DFT results

NaLi2Zn3P3 [P3m1], no spin; r²SCAN+rVV10; volume 17 Å³/atom
Sr$_2$SbF [Pmmn, orthorhombic]; r2SCAN; volume 30 Å³/atom
Zr$_5$Ta$_3$N$_4$ [P4/mmm, tetragonal]; r2SCAN; volume 15 Å³/atom
K$_2$CoMn$_2$S$_4$ [C222, orthorhombic]; r2SCAN; volume 23 Å³/atom
Sc$_2$Zn$_3$In [R$\bar{3}$m, rhombohedral]; PBE; volume 19 Å³/atom
LiLuOF$_2$ [Pca2$_1$, orthorhombic]; r2SCAN; volume 12 Å³/atom
Fe8N7 [R-3m]; r2SCAN; volume 11 Å³/atom
ZnBe$_2$Pt$_2$S$_5$ [Imm2, orthorhombic]; HSEsol; volume 17 Å³/atom
CsCuCl$_3$ [P6$_1$22, hexagonal]; r²SCAN+rVV10; volume 26 Å³/atom; vs measured: volume = 26.94 Å³/atom (diffraction)
AuTeI [P2$_1$/c, monoclinic]; r²SCAN+D3; volume 33 Å³/atom; vs measured: volume = 32.36 Å³/atom (diffraction)
Tl$_2$WCl$_6$ [I4/mmm, tetragonal]; r2SCAN; volume 27 Å³/atom
LiSnP [R$\bar{3}$m, rhombohedral]; rev-vdW-DF2; volume 21 Å³/atom
WOsB$_4$ [P$\bar{6}$m2, hexagonal]; r2SCAN; volume 9 Å³/atom
rutile CrO2 [P42/mnm]; r²SCAN+U; volume 9 Å³/atom; vs measured: volume = 9.50 Å³/atom (diffraction)
Pd$_2$CuGe [Fm$\bar{3}$m, cubic]; r2SCAN; volume 14 Å³/atom
K$_5$As$_2$O$_4$(N$_3$)$_3$ [P1, triclinic]; LDA; volume 16 Å³/atom
(S$_4$Br$_2$)(BBr$_3$)$_2$ [C2, monoclinic]; r²SCAN+D4; volume 32 Å³/atom
Al$_2$O$_3$ [P$\bar{3}$1c, trigonal]; HSE06; volume 9 Å³/atom; vs measured: Al2O3 (R-3c): volume = 8.47 Å³/atom (300 K, diffraction)
SrCrO$_3$ [P1, triclinic]; r²SCAN+U; volume 12 Å³/atom
GdZnSn$_2$ [P4/nmm, tetragonal]; r2SCAN; volume 24 Å³/atom
NiOsO$_4$ [P2/c, monoclinic]; r2SCAN; volume 10 Å³/atom
Sr(OH)Cl [P63mc]; r²SCAN+rVV10; volume 18 Å³/atom
NbTe$_3$Br$_6$ [P1, triclinic]; r²SCAN+rVV10; volume 34 Å³/atom
CsPb [Pm-3m]; PBE; volume 50 Å³/atom
ScFe$_2$Sn$_2$ [Pbcm, orthorhombic]; PBE; volume 18 Å³/atom
orthorhombic GdCrO$_3$; r2SCAN; volume 11 Å³/atom; vs measured: volume = 11.13 Å³/atom (diffraction)
SeO2 [Cmce]; r²SCAN+rVV10; volume 16 Å³/atom; vs measured: SeO2 (P42/mbc): volume = 14.75 Å³/atom (286 K, diffraction)
K2TlRhF6 [Pc]; PBEsol; volume 17 Å³/atom
Rb$_2$CrBr$_4$ [P2$_1$/c, monoclinic]; r²SCAN+rVV10; volume 34 Å³/atom
BaAuI [Pnma, orthorhombic]; r²SCAN+rVV10; volume 35 Å³/atom
LiMg$_2$MnO$_4$ [C2/m, monoclinic]; PBE; volume 9 Å³/atom
HgIn$_2$Te$_4$ [C2/m, monoclinic]; r²SCAN+rVV10; volume 35 Å³/atom; vs measured: HgIn2Te4 (I-4): volume = 33.81 Å³/atom (diffraction)